Calculated properties

r²SCAN+rVV10 predicts that Y2NiSnSe6 (C2/m) has a calculated minimum direct band gap of 0.63 eV. r²SCAN+U predicts that YCoMnF7 (P2_1/c) has a magnetization M of 0.00 Bohr magnetons per atom. r²SCAN gives Ti2FeRh2Sn2 (P-4m2) an average volume per atom of 16.9 Å^3/atom. r²SCAN+rVV10 gives TlBi2AsTe2 (P-3m1) a magnetization M of 0.00 Bohr magnetons per atom. r²SCAN predicts that MnFeB (P4/mbm) has a magnetization M of 1.70 Bohr magnetons per atom. r²SCAN+U+rVV10 gives VSeF2 (Pmmn) a magnetization M of 0.00 Bohr magnetons per atom. r²SCAN gives SrCa2BiN3 (I-42m) a magnetization M of 0.00 Bohr magnetons per atom. r²SCAN predicts that Ru3Rh (P6_3/mmc) has a ρ_calc of 12.41 g/cc, a ΔE vs. competing phases of 44 meV/atom, a cohesive energy of the solid of 6.05 eV/atom and a density of states at the Fermi energy of 0.84 per eV per atom. r²SCAN predicts that Ba4TiIr2O12 (R-3m) has a shear modulus of elasticity of 66 GPa and a Young's modulus of elasticity of 167 GPa. r²SCAN predicts that CoFeTe2 (Pc) has a shear modulus of elasticity of 9 GPa and a Young's modulus of elasticity of 23 GPa. r²SCAN predicts that La2MgGeO6 (Fdd2) has an E_f of -3.08 eV/atom. r²SCAN gives B5C36N5 (P3m1) a magnetization M of 0.00 Bohr magnetons per atom. r²SCAN gives Ag2ZrGa (Pmm2) a calculated band gap of 0.00 eV. r²SCAN gives TaMo2C2 (R-3m) a magnetization M of 0.00 Bohr magnetons per atom. r²SCAN+U gives Y2FeMoO6 (R3) a ρ_calc of 5.71 g/cc and a ΔE vs. competing phases of 47 meV/atom. PBEsol gives LuMnCoSi2 (P4/nmm) a maximum local magnetic moment of 1.71 μ_B, a μ_0M_s of 0.00 T, a magnitude of the spin polarisation of the Fermi-level density of states of 0.00 % and a FM stabilisation energy against the most favourable competing order of -4 meV per magnetic atom. r²SCAN gives Y2RhSb (Pnma) a bulk modulus K of 71 GPa. r²SCAN+rVV10 gives NiPtS2 (P4_1) an average volume per atom of 15.7 Å^3/atom. r²SCAN predicts that the (311) surface of CdGa6GeAs8 (F-43m) has a surface energy σ of 0.75 J/m2. r²SCAN gives Be2SiO4 (Pnma) (non-spin-polarized) an average volume per atom of 8.7 Å^3/atom. In the lab, Be2SiO4 (R-3) shows a volume of 8.82 Å³/atom (diffraction). G0W0 from r²SCAN gives KTaS4 (P1) (start: r²SCAN) a G0W0-corrected r2SCAN minimum direct band gap of 2.68 eV and an offset of the smallest direct gap above the band gap in G0W0 starting from r2SCAN of 0.00 eV. r²SCAN predicts that Cs2ZnSi (Cmcm) has an average volume per atom of 38.1 Å^3/atom. HSE06 predicts that La2ScAlO6 (P2_1/c) has a calculated minimum direct band gap of 5.93 eV. r²SCAN gives Ca3ScAlSb4 (Cc) a ρ_calc of 4.26 g/cc, a ΔE vs. competing phases of 61 meV/atom and a cohesive energy of the solid of 3.66 eV/atom. PBEsol+DMFT at 600 K, paramagnetic gives CrIr2MoO10 (P1) (double counting: following, bands: pbesol, kelvin: 600) an energy gap from paramagnetic DMFT of 0.0 eV, a long-lived local magnetic moment (DMFT) of 2.05 μ_B and an instantaneous local moment (DFT+DMFT) of 2.54 μ_B. r²SCAN+rVV10 gives AcMgAgBiAs (P3m1) an E_f of -0.79 eV/atom. r²SCAN+U+rVV10 gives Y2BiNiO6 (P1) an average volume per atom of 13.5 Å^3/atom. r²SCAN+rVV10 gives RhZrTe4 (P2_1/m) a ρ_calc of 6.97 g/cc, a ΔE vs. competing phases of 121 meV/atom, a cohesive energy of the solid of 4.28 eV/atom and a density of states at the Fermi energy of 0.43 per eV per atom. r²SCAN+rVV10 gives AgInO(AsO4) (P2_1/c) an average volume per atom of 13.0 Å^3/atom. r²SCAN gives CrCoP (Pnma) a ρ_calc of 6.84 g/cc, a ΔE vs. competing phases of -125 meV/atom, a cohesive energy of the solid of 4.42 eV/atom and a density of states at the Fermi energy of 0.49 per eV per atom. r²SCAN gives the (130) surface plane of YMn4C4 (I4/m) an E_vac − EF of 3.64 eV. r²SCAN+U+rVV10 predicts that MoBr3 (R-3c) has a maximum local magnetic moment of 2.36 μ_B, a μ_0M_s of 0.33 T and a FM stabilisation energy against the most favourable competing order of 6 meV per magnetic atom.